* Sr2Pd2In intermetallic (No. 15): PBEsol mean atomic volume 24.8 A^3/atom; vs measured: volume = 25.54 Å³/atom (diffraction)
* ordered Mg0.5Zn0.5O (No. 160), (0001) in-plane biaxial strain of +1.2%: LDA mean atomic volume 11.7 A^3/atom
* AuGaTe2 (P-3m1): r²SCAN mean atomic volume 24.9 A^3/atom
* cesium lead zinc bromide Cs2PbZnBr6 (No. 87): PBE mean atomic volume 36.3 A^3/atom
* TiTaRuCo5 intermetallic (No. 25): LDA mean atomic volume 11.5 A^3/atom
* Ba5In4S7Te4 (No. 44), (001) in-plane biaxial strain of -1%: MACE-MPA-0+D3(BJ) (machine-learned potential) mean atomic volume 31.1 A^3/atom; vs measured: unstrained Ba5In4S7Te4 (Imm2): volume = 31.43 Å³/atom (293 K, diffraction)
* LaPbAlHfO6 (No. 216): LDA mean atomic volume 11.9 A^3/atom
* Mg (Im-3m): EAM (force field) mean atomic volume 22.6 A^3/atom; vs measured: Mg (P63/mmc): volume = 23.24 Å³/atom (diffraction)